1. Cu2 In1 Mg3 in P4/mmm: r²SCAN+SOC DOS within ~0.2 eV of EF 0.289 states/eV per atom
2. Li1 Ru1 Sb1 Zr1 in F-43m: SevenNet-0+D3(BJ) (machine-learned potential) ΔEf -0.5 eV per atom
3. K2 Li2 Se4 Zr1 in C2/m: hybrid DFT (HSE06) computed VBM–CBM gap 1.7 eV
4. Ba1 Pd2 Sn1 in R-3m: DFT (r2SCAN) volume 26 Å^3/atom
5. Br1 H4 I1 Na6 in C2/m: optB88-vdW volume 20 Å^3/atom
6. KLuO2 in P63/mmc: PET-OMAD-S (machine-learned potential) (remark: without LO-TO splitting) highest phonon wavenumber at q = 0 (without LO–TO splitting) 496 cm⁻¹
7. ordered Ga0.25Al0.75As0.25Sb0.75 in Amm2, at 4 GPa: PBE0 volume 26 Å^3/atom
8. Ag1 Ni1 Sn1 in P4_2/mmc: PET-OMat-S (machine-learned potential) shear modulus (VRH average) 35.30 GPa, Young's modulus (Voigt–Reuss–Hill average) 94.29 GPa, c11 157.2 GPa, c12 34.77 GPa, c13 82.18 GPa, c33 161.4 GPa
9. Ga2 Pd3 in I4/mmm: RPA@r²SCAN ΔEf -0.6 eV per atom
10. Ga4 Mn1 in Im-3m: TPSS (remark: doubtful: it includes the strain energy of another functional's geometry) ΔEf -0.2 eV per atom
11. full-Heusler Co2FeAl, -3% biaxial strain parallel to (001): LDA (VWN) DOS within ~0.2 eV of EF 0.541 states/eV per atom, average vF 3.506 10⁵ m/s, near-EF spin polarization -16.61 %, largest local magnetic moment (spin contribution) 2.617 μB; vs measured: CoFe0.5Al0.5 (Pm-3m): ordered moment 2.68 μB (film, 10 nm, for Fe, 300 K, XMCD sum rules)
12. N2 Sc3 in P-3m1: DFT (r2SCAN) room-temperature resistivity 21 μΩ·cm
13. Pd4Ni in I4/mmm, +1% uniaxial strain along [110]: DFT (PBEsol) (remark: without LO-TO splitting) highest phonon wavenumber at q = 0 (without LO–TO splitting) 246 cm⁻¹
14. Ba1 Cu2 Ge1 S4 in P3_121, +1.6% biaxial strain parallel to (0001): revPBE0 computed minimum direct band gap 3.149 eV; vs measured: unstrained Ba1 Cu2 Ge1 S4 (P3121): band gap 2.49 eV (UV-vis diffuse reflectance)
15. Br1 Te1 Y1 in P4/nmm: DFT (PBEsol) ΔEf -1.6 eV per atom
16. Ge2 La1 Pt1 Si1 in I4mm: DFT (PBEsol) bulk modulus 114 GPa
17. Mn1 Nb4 in I4/m: PET-OMat-S (machine-learned potential) (remark: without LO-TO splitting) highest phonon wavenumber at q = 0 (without LO–TO splitting) 241 cm⁻¹
18. Sn2Sb2Te5 in Cm: PET-OMat-S (machine-learned potential) lowest q = 0 optical phonon frequency ν_opt (minus sign if imaginary) 17.59 cm⁻¹
19. GaSbSe4 in P-42c: HSE06+D3 lowest q = 0 optical phonon frequency ν_opt (minus sign if imaginary) 35.99 cm⁻¹
20. Li2 O3 Ti1 in Imm2: PET-MAD-S 1.6 (machine-learned potential) (remark: without LO-TO splitting) highest phonon wavenumber at q = 0 (without LO–TO splitting) 621 cm⁻¹
21. Hf3 Mo1 in Immm: DFT (r2SCAN) DOS within ~0.2 eV of EF 0.847 states/eV per atom, average vF 3.902 10⁵ m/s
22. Ag2 Ga2 Sc1 in I4/mmm: revTPSS volume 18 Å^3/atom
23. LiFeF4 in I-4: HISS bulk modulus 7 GPa
24. As1 Bi1 K4 Na2 in P-6m2: DFT (r2SCAN) ΔEf -0.5 eV per atom